Calculated properties

* Ga₃AlS₆ (R3, No. 146): DFT-PBE theoretical minimum direct band gap 1.305 eV
* CdZnSSe (R3m, No. 160): HSE06@PBE theoretical minimum direct band gap 2.142 eV [lab value: Cd0.5Zn0.5S0.5Se0.5 (wurtzite, P63mc): band gap 2.43 eV (film, 300 K, optical transmission)]
* CdCl2 (R-3m), +2% uniaxial strain along [11-20], other dimensions held: HSE06@PBE theoretical minimum direct band gap 4.824 eV [lab value: unstrained CdCl2 (R-3m): band gap 6.4 eV (single crystal, near-normal-incidence reflectance)]
* Cs2PbCdBr6 (Pmm2): DFT-HSE06 theoretical minimum direct band gap 2.478 eV
* Ge₄SSeTe₂ (Pm, No. 6), ε_biax = -1.6% in the (001) plane: SCAN theoretical minimum direct band gap 0.598 eV
* MgCdHgTe3 (P3m1): GW (G₀W₀@PBE) theoretical minimum direct band gap 0.817 eV
* Te₃MoO₁₂ (P4, No. 75), in the unit cell of W₃MoO₁₂: DFT-HSE06 theoretical minimum direct band gap 1.845 eV
* WSTe (P-6m2, No. 187), in the unit cell of ReSTe: DFT-PBE (remark: doubtful: the gap is so narrow that the bands may be crossed or inverted) theoretical minimum direct band gap 0.166 eV
* HfZrBr₄Cl₄ (P2, No. 3): HSE06@PBE theoretical minimum direct band gap 4.365 eV
* Al₂PAs (P-4m2, No. 115): B3LYP theoretical minimum direct band gap 2.929 eV
* orthorhombic CsSnBr3 (Pnma): DFT (LDA) theoretical minimum direct band gap 2.370 eV
* Cd₃HgS₄ (P3m1, No. 156): DFT-PBE theoretical minimum direct band gap 0.571 eV
* GaB₂N₃ (Imm2, No. 44), ε_biax = -0.8% in the (001) plane: rSCAN theoretical minimum direct band gap 3.703 eV
* HfZrSe₄ (P2₁/m, No. 11): HSE06@PBE theoretical minimum direct band gap 1.632 eV
* CuBiF4 (R-3m), at 2.5 GPa: DFT-r2SCAN theoretical minimum direct band gap 1.149 eV
* LiBiZr₂Se₆ (Pmm2, No. 25), under 1.5 GPa pressure: DFT (LDA) theoretical minimum direct band gap 0.791 eV